First-principles data

Compound & Space group & Case & experimental value & Theory & Volume [Å³ per atom] \\
\hline
MnPtF6 & R-3 & - & volume = 13.30 Å³/atom (diffraction) & HISS & 14.3 \\
HfMnAuRh & F-43m, No. 216 & - & - & PET-OMat-S (machine-learned potential) & 17.0 \\
InSnSb$_2$ & Cmmm, No. 65 & - & - & LDA & 27.7 \\
Nb$_2$Si & I4/mcm, No. 140 & - & - & PET-OMAD-S (machine-learned potential) & 16.0 \\
Ti5C2N3 & P-6m2 & - & - & GGA-PBEsol & 9.9 \\
Sc2ZnO4 & R3m & at 12 GPa & - & r²SCAN & 11.5 \\
Heusler MnCo$_2$Ge & - & at p = 5 GPa & - & r²SCAN & 11.2 \\
CuAgZnSiSTe$_3$ & P1, No. 1 & biaxial ε$_∥$ = +1.6%, (001) plane & - & GGA-PBEsol & 25.3 \\
Sr$_2$TeH$_2$ & I4/mmm, No. 139 & - & - & r²SCAN & 22.7 \\
CaTi2O4-type MgAl$_2$O$_4$ & - & - & MgAl2O4 (Fd-3m): volume = 9.42 Å³/atom (diffraction) & OFR2 & 8.5 \\
hexagonal La$_2$O$_3$ & - & [11-20] axis strained uniaxially by -3% & unstrained La2O3 (Ia-3): volume = 18.62 Å³/atom (diffraction) & MS1 & 16.4 \\
zinc blende TiN & - & - & TiN (Fm-3m): volume = 9.49 Å³/atom (diffraction) & MS-B86bl & 12.2 \\
MgTe & R-3m, No. 166 & - & MgTe (P63mc): volume = 32.42 Å³/atom (diffraction) & PBEsol+D3(BJ) & 30.0 \\
Y$_2$O$_2$BrI & P4mm, No. 99 & - & - & rVV10 & 22.4 \\
Ag$_3$Sb & Pmmn, No. 59 & - & volume = 19.03 Å³/atom (diffraction) & MACE-MPA-0 (machine-learned potential) & 20.1 \\
Sc$_2$SeS & P6$_3$/mmc, No. 194 & - & - & HSE & 18.7 \\